First-principles data

Q: What does DFT (PBEsol) give for Li<sub>5</sub>As<sub>4</sub> (lithium arsenide) (space group C2/m)?
A: The incompressibility is 36 GPa.

Q: What does r2SCAN meta-GGA give for CoMn<sub>2</sub>O<sub>4</sub> (cobalt manganese oxide) (space group I4<sub>1</sub>/amd)?
A: The incompressibility is 154 GPa.

Q: What does HSE06 hybrid DFT give for Cr<sub>2</sub>SiO<sub>8</sub> (space group P-3)?
A: The computed minimum direct band gap is 3.61 eV.

Task: estimate the r2SCAN meta-GGA result for NaAlTe<sub>2</sub> (sodium aluminum telluride) (space group Ibam).
Answer: ΔE<sub>f</sub> -0.83 eV atom⁻¹

Q: What does r2SCAN meta-GGA give for the (1 0 0) surface of LaOsGe<sub>3</sub> (lanthanum osmium germanide) (space group I4mm)?
A: The surface energy per unit area is 1.23 J/m².

Task: estimate the r2SCAN meta-GGA result for Mg3ZnS4 (space group Pmn21) (no spin).
Answer: computed band gap E<sub>g</sub> 3.77 eV

Q: What does r2SCAN meta-GGA give for Ra<sub>5</sub>YO<sub>6</sub> (radium yttrium oxide) (space group C2/m)?
A: The ΔE<sub>f</sub> is -2.64 eV atom⁻¹.

Q: What does r2SCAN meta-GGA give for CaLaPt (space group P4/mmm)?
A: The computed band gap E<sub>g</sub> is 0.00 eV.

Task: estimate the r2SCAN meta-GGA result for TbDyC<sub>4</sub> (terbium dysprosium carbide) (space group C2/m).
Answer: cell volume per atom 13.9 Å3/atom

Task: estimate the r2SCAN meta-GGA result for HfCoGa intermetallic (space group P-62m).
Answer: degree of current spin polarization (negative when minority-spin dominated) 11 %, lowest intraband plasma frequency over all polarization directions 2.20 eV, maximum plasma frequency over all directions 3.26 eV, resistivity–mean free path product 21.2 10⁻¹⁶ Ω m², ρλ along the best axis 15.8 10⁻¹⁶ Ω m² and ρλ along the worst axis 25.5 10⁻¹⁶ Ω m²

Q: What does r2SCAN meta-GGA give for G-phase Zr<sub>6</sub>Co<sub>16</sub>Ge<sub>7</sub>?
A: The computed band gap E<sub>g</sub> is 0.00 eV.

Q: What does band alignment (HSE06, as a correction to r2SCAN+rVV10) give for a (0 1 0)-oriented BiBO<sub>3</sub> surface (space group P2<sub>1</sub>/c) (against: water) (remark: about 1.0 eV less on a face of like energy)?
A: The band-edge overpotential for oxygen evolution χ(O₂) at pH 7 (HSE06) is 1.23 eV and the limiting driving force for water splitting at pH 7 (HSE06) is 1.23 eV.

Q: What does HSE06 hybrid DFT give for Lu2SiO5 (space group C2/c)?
A: The total magnetic moment per atom is 0.00 Bohr magnetons per atom.

Task: estimate the r2SCAN meta-GGA result for Hf<sub>2</sub>TiSi<sub>2</sub> (hafnium titanium silicide) (space group P4/mbm).
Answer: shear modulus G 108 GPa and elastic modulus 261 GPa

Q: What does r2SCAN meta-GGA give for the (01-12) surface of Zn<sub>2</sub>Al<sub>3</sub>CrO<sub>8</sub> (zinc aluminum chromium oxide) (space group R-3m) (remark: may be polar)?
A: The surface energy per unit area is 2.03 J/m².

Q: What does r2SCAN+rVV10 give for PbO (lead oxide) (space group Pmn2<sub>1</sub>)?
A: The cell volume per atom is 18.8 Å3/atom.
Measurements on PbO (P4/nmm) find a volume of 19.88 Å³/atom (300 K, diffraction).